{"formula": "Y₄Bi₂NbSbS₁₄", "sg": "No. 12", "xc": "DFT-PBE", "volume [A^3/atom]": 24.7}
{"formula": "RuB₂", "sg": "No. 59", "case": "uniaxial [001] strain of -1%", "experiment": "unstrained RuB2 (Pmmn): volume 8.97 Å³/atom (diffraction)", "xc": "DFT-r2SCAN", "volume [A^3/atom]": 8.9}
{"formula": "BaPbTi₂O₆", "sg": "No. 25", "xc": "DFT-PBEsol", "remark": "doubtful", "CBM effective mass [mₑ]": 0.68}
{"formula": "K4Li2AsP", "sg": "Amm2", "case": "-3% biaxial strain in the (001) plane", "xc": "optB88-vdW", "volume [A^3/atom]": 28.1}
{"formula": "Sr₂AlNbO₆", "sg": "No. 123", "case": "uniaxial [100] strain of +0.75%", "xc": "DFT-r2SCAN", "remark": "doubtful", "CBM effective mass [mₑ]": 0.43}
{"formula": "Zn₃SSe₂", "sg": "No. 63", "xc": "MACE-MPA-0 (machine-learned potential)", "ΔH_f [eV per atom]": -0.53}
{"formula": "CaHfCo₅Ni₅", "sg": "No. 35", "case": "-3.6% axial strain along [010] at fixed cross-section", "xc": "DFT (LDA)", "remark": "doubtful", "net spin moment [μB per atom]": 0.55}
{"formula": "spinel ZnIn₂O₄", "sg": "No. 227", "xc": "DFT (LDA)", "remark": "doubtful", "reciprocal of the direction-averaged inverse hole effective mass [mₑ]": 1.803}
{"formula": "SiGe", "sg": "No. 44", "xc": "Tersoff (force field)", "Debye temperature derived from elastic moduli [K]": 449.7}
{"formula": "GeSi₃", "sg": "No. 115", "case": "+2.4% isotropic strain within the (100) plane", "xc": "GFN1-xTB (tight binding)", "E_strain [meV atom⁻¹]": 12.52, "mean in-plane normal stress in the tension-positive convention [GPa]": 3.568}
{"formula": "SnWO₅", "sg": "No. 31", "case": "-3% isotropic strain within the (010) plane", "xc": "DFT-PBEsol", "calculated direct band gap [eV]": 1.199}
{"formula": "L21 Ru₂FeSn", "experiment": "saturation moment per atom 0.825 μB (Heusler, 77 K, in a field of 7 kOe)", "xc": "DFT-r2SCAN", "net spin moment [μB per atom]": 1.09}
{"formula": "Al₄As₃P", "sg": "No. 215", "xc": "PET-OMAD-S (machine-learned potential)", "shear modulus (VRH average) [GPa]": 37.24, "Young's modulus (Voigt–Reuss–Hill average) [GPa]": 95.07, "single-crystal elastic constant C11 [GPa]": 103.7, "single-crystal elastic constant C12 [GPa]": 54.37, "single-crystal elastic constant C44 [GPa]": 49.08, "Poisson's ratio (Voigt–Reuss–Hill average)": 0.276}
{"formula": "CdZnO₂", "sg": "No. 156", "xc": "BLYP", "volume [A^3/atom]": 15.0}
{"formula": "Pb₃Ta₂O₈", "sg": "No. 5", "xc": "DFT-HSE06", "calculated E_gap [eV]": 4.18}
{"formula": "ZrSiO4", "sg": "P2", "experiment": "ZrSiO4 (amorphous): band gap 6.0 eV", "xc": "mBJ", "calculated E_gap [eV]": 6.01}
{"formula": "L11 NiCu", "case": "pressurized to 4 GPa", "xc": "rev-vdW-DF2", "electronic density of states at the Fermi level N(E_F) [states/eV per atom]": 0.744, "average electron speed at the Fermi level [10⁵ m/s]": 4.022}
{"formula": "LiSrGaP₂", "sg": "No. 119", "case": "uniaxial [110] strain of +1%", "xc": "SevenNet-l3i5 (machine-learned potential)", "volume [A^3/atom]": 20.2}
{"formula": "rock-salt LiCl", "sg": "Fm-3m", "case": "+2.4% biaxial strain in the (110) plane", "experiment": "unstrained LiCl (Fm-3m): volume 17.00 Å³/atom (diffraction)", "xc": "DFT-PBE", "volume [A^3/atom]": 17.6}
{"formula": "NaCl-type CaTe", "xc": "GW (G0W0 from PBE)", "calculated direct band gap [eV]": 4.209}
{"formula": "Sn₄S₃Se₃Te₂", "sg": "No. 6", "xc": "PET-OMat-S (machine-learned potential)", "remark": "doubtful: it includes the strain energy of another functional's geometry", "ΔH_f [eV per atom]": -0.26}
{"formula": "W3MoSe8", "sg": "P-6m2", "case": "on the lattice of W3MoS8", "xc": "rVV10", "mean distance to the closest neighbouring atom [angstrom]": 2.532, "average nearest-neighbor distance at the 3-coordinate Se site [angstrom]": 2.532}
{"formula": "beta-NaS", "case": "uniaxial [0001] strain of +0.5%", "xc": "DFT-PBE", "remark": "doubtful", "ε_∞ (isotropic average)": 4.055, "static refractive index n(0) averaged over directions": 2.014}
{"formula": "AsSbSTe₂", "case": "free-standing 2D crystal, +1% in-plane biaxial strain", "xc": "GLLB-SC", "calculated E_gap [eV]": 1.26}
{"formula": "RuCo3Ni", "sg": "R3m", "xc": "DFT-PBEsol", "volume [A^3/atom]": 11.1}
{"formula": "HfSn₃O₈", "sg": "No. 65", "case": "-1.5% isotropic strain within the (001) plane", "xc": "GW (G0W0 from PBE)", "calculated direct band gap [eV]": 3.163}
{"formula": "KBiS₂", "sg": "No. 65", "case": "P2/m chemical order, 67% hetero-pairs", "experiment": "KBiS2 (R-3m): volume 27.18 Å³/atom (293 K, diffraction)", "xc": "DFT-PBEsol", "volume [A^3/atom]": 25.0}
{"formula": "ScCu₂", "sg": "No. 139", "xc": "DFT (LDA)", "lowest zone-center optical phonon frequency (negative if imaginary) [cm-1]": 166.1}
{"formula": "PTaO₄", "sg": "No. 65", "xc": "DFT-PBEsol", "a-axis lattice constant [angstrom]": 6.482, "cell length b [angstrom]": 6.554, "unit cell dimension c [angstrom]": 2.668, "ρ [g cm⁻³]": 8.085, "mean distance to the closest neighbouring atom [angstrom]": 1.765, "shortest O nearest-neighbour distance [angstrom]": 1.658}
{"formula": "B20 OsSi", "experiment": "band gap 0.34 eV (direct)", "xc": "DFT-PBE", "calculated E_gap [eV]": 0.51}
{"formula": "GaSbTe₃", "case": "free-standing 2D crystal", "xc": "DFT-HSE06", "calculated E_gap [eV]": 0.00}
{"formula": "Tl₂TaNbS₅O", "sg": "No. 47", "case": "pressurized to 1 GPa", "xc": "DFT-PBEsol", "longest O bond length in the first coordination shell [angstrom]": 2.208, "volume change [%]": -0.992}